First-principles data

crystal & space group & system & method & result & experiment \\
\hline
SnGeSiO$_6$ & P2 & - & DFT (PBE) & lattice constant a 5.397 Å; lattice constant b 6.035 Å; lattice constant c 5.538 Å; density 3.297 g/cm³; mean distance to the nearest neighbour 1.702 Å; β of the conventional cell 118.3 ° & - \\
Sr2RuNbO6 & I4/m & +0.8% biaxial strain in the (001) plane & DFT (PBEsol) & lattice constant a 5.621 Å; lattice constant c 7.907 Å; density 6.184 g/cm³; mean distance to the nearest neighbour 2.116 Å; shortest distance from Ru to its first shell of neighbours 1.987 Å; longest distance from Ru to its first shell of neighbours 2.009 Å & - \\
cubic TiSrO$_3$ & - & uniaxial strain ∥ [111]: +1.5% & DFT (PBE) & lattice constant a 3.943 Å; density 4.971 g/cm³; mean distance to the nearest neighbour 2.131 Å; shortest distance from O to its first shell of neighbours 1.972 Å; longest distance from O to its first shell of neighbours 1.972 Å; mean transverse strain -0.342 % & unstrained TiSrO3 (cubic perovskite, Pm-3m): density 5.14 g/cm³; unstrained TiSrO3 (perovskite, Pm-3m): a = 3.905 Å (298 K) \\
SnGe & P3m1 & +1.2% biaxial strain in the (0001) plane & DFT (PBEsol) & lattice constant a 4.360 Å; lattice constant c 14.13 Å; density 5.463 g/cm³; mean distance to the nearest neighbour 2.621 Å; shortest distance from Sn to its first shell of neighbours 2.645 Å; longest distance from Sn to its first shell of neighbours 2.807 Å & - \\
BaGe & Cmcm & - & DFT (PBE) & lattice constant a 5.096 Å; lattice constant b 12.23 Å; lattice constant c 4.348 Å; density 5.146 g/cm³; mean distance to the nearest neighbour 3.074 Å; shortest distance from Ge to its first shell of neighbours 2.683 Å & a = 5.057, b = 11.942, c = 4.299 Å (diffraction, on the paper's own axes) \\
C14 Fe$_2$Hf & P6$_3$/mmc & uniaxial strain ∥ [0001]: +0.75% & DFT (PBE) & lattice constant a 4.929 Å; lattice constant c 8.081 Å; density 11.33 g/cm³; mean distance to the nearest neighbour 2.597 Å; shortest distance from Fe to its first shell of neighbours 2.441 Å; longest distance from Fe to its first shell of neighbours 2.488 Å & unstrained Fe2Hf (MgZn2 type (C14), P63/mmc): a = 4.978, c = 8.137 Å \\
Mo & - & - & DFT (PBEsol) & lattice constant a 3.130 Å; density 10.39 g/cm³; mean distance to the nearest neighbour 2.711 Å; shortest distance from Mo to its first shell of neighbours 2.711 Å; longest distance from Mo to its first shell of neighbours 2.711 Å & a = 3.15 Å (bcc, 298 K), density 10.2 g/cm³ (cubic) \\
CdGeI4 & Pm & - & PBE+D3(BJ) & lattice constant a 7.296 Å; lattice constant b 4.235 Å; lattice constant c 20.59 Å; density 5.422 g/cm³; mean distance to the nearest neighbour 3.001 Å; β of the conventional cell 90.08 ° & - \\
GaFe$_6$Sb & P-6m2 & nonmagnetic calculation & DFT (PBE) & lattice constant a 5.208 Å; lattice constant c 4.087 Å; density 9.107 g/cm³; mean distance to the nearest neighbour 2.484 Å & - \\
NaFeCrO4 & P4322 & - & PBE+U & lattice constant a 6.157 Å; lattice constant c 8.272 Å & - \\
AlGa$_3$N$_4$ & R-3m & - & DFT (PBE) & lattice constant a 2.985 Å; lattice constant c 29.27 Å; density 6.445 g/cm³; mean distance to the nearest neighbour 2.102 Å; shortest distance from Al to its first shell of neighbours 2.070 Å; longest distance from Al to its first shell of neighbours 2.070 Å & - \\
Si$_2$GeSn & Pmm2 & - & DFT-LDA & lattice constant a 4.023 Å; lattice constant b 4.049 Å; lattice constant c 5.737 Å; density 4.398 g/cm³; mean distance to the nearest neighbour 2.431 Å; shortest distance from Si to its first shell of neighbours 2.382 Å & - \\
AgLiF$_4$ & P2$_1$/c & uniaxial strain ∥ [100]: +3% & DFT (PBEsol) & lattice constant a 5.534 Å; lattice constant b 7.266 Å; lattice constant c 8.947 Å; density 3.909 g/cm³; mean distance to the nearest neighbour 1.914 Å; shortest distance from Ag to its first shell of neighbours 1.911 Å & - \\
AlIn$_2$Cu$_3$O$_6$ & C2/m & uniaxial strain ∥ [100]: +1% & DFT (PBEsol) & lattice constant a 11.69 Å; lattice constant b 3.127 Å; lattice constant c 9.340 Å; density 6.035 g/cm³; mean distance to the nearest neighbour 1.902 Å; shortest distance from O to its first shell of neighbours 1.812 Å & - \\
Pd$_7$Eu$_3$BC & P6$_3$/mmc & - & PBE+U & lattice constant a 5.640 Å; lattice constant c 15.43 Å & - \\
Mo$_2$SSe$_3$ & - & 2D sheet & DFT (PBEsol) & lattice constant a 3.234 Å; lattice constant b 5.598 Å; mean distance to the nearest neighbour 2.452 Å; height between the outermost atoms 3.378 Å; shortest distance from Se to its first shell of neighbours 2.510 Å; longest distance from Se to its first shell of neighbours 2.522 Å & - \\
WTi & Cmmm & - & DFT (PBE) & lattice constant a 3.173 Å; lattice constant b 4.550 Å; lattice constant c 4.485 Å; density 11.88 g/cm³; mean distance to the nearest neighbour 2.747 Å & - \\
Hg$_2$STe & P3m1 & -1% (0001) biaxial strain & r2SCAN meta-GGA & lattice constant a 4.384 Å; lattice constant c 14.60 Å; density 7.664 g/cm³; mean distance to the nearest neighbour 2.657 Å; shortest distance from Te to its first shell of neighbours 2.788 Å; longest distance from Te to its first shell of neighbours 2.836 Å & - \\
TaWC2 & R-3m & - & DFT (PBE) & lattice constant a 3.135 Å; lattice constant c 15.31 Å; density 14.87 g/cm³; mean distance to the nearest neighbour 2.209 Å; shortest distance from W to its first shell of neighbours 2.204 Å; longest distance from W to its first shell of neighbours 2.204 Å & - \\
ZrTiGe2 & Amm2 & +0.75% uniaxial strain along [100] & DFT (PBE) & lattice constant a 7.608 Å; lattice constant b 3.849 Å; lattice constant c 4.873 Å; density 6.617 g/cm³; mean distance to the nearest neighbour 2.674 Å; shortest distance from Ge to its first shell of neighbours 2.639 Å & - \\
Sn$_3$PbO$_4$ & - & 2D sheet & DFT (PBEsol) & lattice constant a 4.067 Å; lattice constant b 7.149 Å; mean distance to the nearest neighbour 2.196 Å; height between the outermost atoms 2.408 Å & - \\
InGa$_2$P$_2$As & Imm2 & uniaxial strain ∥ [100]: -1.6% & DFT (PBEsol) & lattice constant a 3.914 Å; lattice constant b 12.01 Å; lattice constant c 5.705 Å; density 4.843 g/cm³; mean distance to the nearest neighbour 2.402 Å; shortest distance from In to its first shell of neighbours 2.544 Å & - \\
Cd4ZnSeS4 & Cm & +2.4% uniaxial strain along [010] & DFT (PBEsol) & lattice constant a 13.49 Å; lattice constant b 4.164 Å; lattice constant c 9.971 Å; density 4.960 g/cm³; mean distance to the nearest neighbour 2.458 Å; shortest distance from Se to its first shell of neighbours 2.607 Å & - \\
AlGaO$_3$ & Cm & uniaxial strain ∥ [010]: -1% & DFT (PBE) & lattice constant a 12.28 Å; lattice constant b 2.981 Å; lattice constant c 5.771 Å; density 4.681 g/cm³; mean distance to the nearest neighbour 1.840 Å; shortest distance from O to its first shell of neighbours 1.788 Å & - \\